First-principles data

According to DFT-PBEsol, In2Ga2AlP5 (R3m) has a bulk modulus of 76 GPa. As measured, Mg (hcp, P63/mmc) has a bulk modulus of 35.6 GPa (298 K, annealed). At the r2SCAN+D3(BJ) level, body-centered cubic magnesium shows a bulk modulus of 41 GPa. At the DFT (LDA) level, zinc metastannate (R32, no. 155) shows a bulk modulus of 184 GPa. At the MACE-MPA-0 (machine-learned potential) level, Sn3Si4Ge7 (Cm) shows a bulk modulus of 61 GPa. At the DFT-PBEsol level, BrIn2P (Pmn21, no. 31) shows a bulk modulus of 28 GPa. In experiments on GaF3 (R-3c), the bulk modulus is 28 GPa (powder, angle-dispersive X-ray diffraction up to 10 GPa). At the DFT-PBE level, alpha-gallium fluoride shows a bulk modulus of 36 GPa. At the PET-OMAD-S (machine-learned potential) level, In3Pt2Sn (R3m, no. 160) shows a bulk modulus of 99 GPa. At the SevenNet-0 (machine-learned potential) level, F8LiNaSc2 (P2/m, no. 10) shows a bulk modulus of 59 GPa.